According to AM05, Ca2RhCuGa (Imm2) (remark: doubtful: it includes the strain energy of another functional's geometry) has a formation energy per atom of -0.41 eV atom⁻¹.

According to DFT-PBEsol, LiMg (P-6m2) has a formation energy per atom of -0.03 eV atom⁻¹.

At the DFT-r2SCAN level, Al$_3$BN$_2$P$_2$ (P$\bar{4}$m2) shows a min. optical phonon freq. at Γ (imag. as negative) of 183.7 cm-1, an average lattice thermal conductivity at 300 K of 99.43 W/(m·K), a κ$_{ph}$(300 K) perpendicular to the c axis of 113.9 W/(m·K) and an average lattice thermal conductivity of the isotopically pure crystal at 300 K of 100.5 W/(m·K).

At the DFT-PBEsol level, HgRb$_2$Se (Fm$\bar{3}$m) shows a min. optical phonon freq. at Γ (imag. as negative) of 41.78 cm-1, a relative permittivity ε$_r$ (electronic contribution, averaged over directions) of 6.417, a zero-frequency electronic refractive index (directional average) of 2.533 and a double refraction (n$_e$ − n$_o$) of 0.000.

According to PET-MAD-S 1.6 (machine-learned potential), Ba2Zn (I4/mcm) has a min. optical phonon freq. at Γ (imag. as negative) of 42.59 cm-1.

At the SCAN+rVV10 level, In$_2$Ni$_3$Ge (P6/mmm) shows an average DOS within approximately ±0.2 eV of the Fermi level of 0.524 states/eV per atom.

At the DFT (LDA) level, SnAuPdSc (F$\bar{4}$3m) shows an average DOS within approximately ±0.2 eV of the Fermi level of 0.409 states/eV per atom and a mean carrier speed at the Fermi energy of 6.487 10⁵ m/s.

According to DFT-r2SCAN, BiHgRbCl$_6$ (P312) has a volumetric mass density of 3.825 g/cm3, a ⟨d$_{NN}$⟩ of 2.765 Å, a unit-cell edge length a of 7.044 Å, a unit-cell parameter c of 7.150 Å and an average distance between Cl and its 2 nearest neighbours of 2.711 Å.

According to DFT-r2SCAN, CrCs$_2$F$_5$ (P4/mmm) has a net magnetic moment μ of 0.00 μB per atom.

At the Stillinger-Weber (force field) level, HgCd$_2$SeTe$_2$ (Cm) (remark: without LO-TO splitting) shows a highest optical phonon frequency at Γ of 233 cm-1.

According to DFT-r2SCAN, WNiP (P-62m) (remark: doubtful: the average over energy may be far from the value at the Fermi level itself, and can even change the other way) has an average DOS within approximately ±0.2 eV of the Fermi level of 0.671 states/eV per atom.

According to DFT-HSE06, SnSi5 (Imm2) (-1.5% uniaxial strain along [001]) has a computed smallest direct gap of 1.104 eV.

According to DFT-r2SCAN, Ta$_2$Nb$_2$AsBi$_3$ (Pmm2) has a min. optical phonon freq. at Γ (imag. as negative) of 40.80 cm-1.

According to PET-MAD-S 1.6 (machine-learned potential), SrAu2GaSn (Imm2) has an atomic volume of 23.1 Å3/atom.

At the PET-OMAD-S (machine-learned potential) level, Al$_2$MgSe$_4$ (P$\bar{4}$2m) shows an atomic volume of 24.8 Å3/atom.

At the r²SCANh level, ZnHg$_4$S$_4$Te (Imm2) (lattice fixed to that of Cd$_4$ZnS$_4$Te) shows a computed smallest direct gap of 0.220 eV.

At the DFT-r2SCAN level, Ti4Pt (R-3m) (on the lattice of V4Pt) shows an average DOS within approximately ±0.2 eV of the Fermi level of 1.105 states/eV per atom.

At the SevenNet-l3i5 (machine-learned potential) level, Sn2GeSi9 (P3m1) (-1.2% uniaxial strain along [0001]) shows an atomic volume of 22.9 Å3/atom.

According to HSE06+D3(BJ), NdHI$_2$ (P6$_3$/mmc) (lattice fixed to that of LaHI$_2$) has a net magnetic moment μ of 0.75 μB per atom.

According to MS1, Tl$_2$YLaS$_4$ (P2/m) ((001)-plane biaxial strain: +1.6%) has an E$_{strain}$ of 3.577 meV per atom and a mean in-plane stress (negative in compression) of 1.364 GPa.

According to DFT-PBEsol, Al$_3$CuMoNb (R3m) has a formation energy per atom of -0.32 eV atom⁻¹.

At the DFT-HSE06 level, AlB$_4$N$_5$ (I$\bar{4}$m2) ([110] axis strained uniaxially by -2%) shows a computed smallest direct gap of 5.136 eV.

At the DFT-HSE06 level, AlInAg$_2$Se$_4$ (I$\bar{4}$) shows an atomic volume of 26.5 Å3/atom.

At the rVV10 level, Cl (Cmce) (at 8 GPa) (remark: without LO-TO splitting) shows a highest optical phonon frequency at Γ of 434 cm-1. Experiment gives Cl (Cmce) at ambient pressure a highest zone-centre phonon of 540 cm⁻¹ (15 K, Raman spectroscopy).

According to DFT-r2SCAN, AuAg$_2$MnS$_4$ (I$\bar{4}$2m) has a formation energy per atom of -0.24 eV atom⁻¹.

At the PET-OMAD-S (machine-learned potential) level, Ga$_2$Cu$_2$HfMg (P$\bar{3}$m1) shows an arithmetic mean of the Voigt and Reuss shear moduli of 51.45 GPa, a VRH Young's modulus of 128.2 GPa, an elastic tensor component C$_{11}$ of 195.9 GPa, an elastic tensor component C$_{12}$ of 55.21 GPa, an elastic tensor component C$_{13}$ of 36.74 GPa and an elastic tensor component C$_{33}$ of 129.0 GPa.

According to DFT-PBEsol, Zn$_2$ScHf (Fm$\bar{3}$m) (lattice fixed to that of HfTiZn$_2$) (remark: without LO-TO splitting) has a highest optical phonon frequency at Γ of 264 cm-1.

At the DFT (LDA) level, Hf$_2$CN$_4$ (P$\bar{3}$m1) shows a formation energy per atom of -1.39 eV atom⁻¹.

At the EAM (force field) level, W$_5$Ta$_4$ (P$\bar{3}$m1) shows a min. optical phonon freq. at Γ (imag. as negative) of 88.63 cm-1.

According to PBEsol+SOC, LaIrSi3 (I4mm) has an average DOS within approximately ±0.2 eV of the Fermi level of 0.309 states/eV per atom.

According to DFT-r2SCAN, Sn$_4$SrSe$_5$ (Immm) ([010] axis strained uniaxially by -1%) has a unit-cell edge length a of 4.307 Å, a lattice parameter b of 6.016 Å, a unit-cell parameter c of 21.57 Å, a volumetric mass density of 5.689 g/cm3, a ⟨d$_{NN}$⟩ of 3.009 Å and a minimum distance from Sr to its nearest neighbors of 3.008 Å.

According to DFT-HSE06, CrSrF$_6$ (P312) (lattice fixed to that of SrMoF$_6$) has a computed band gap of 3.21 eV.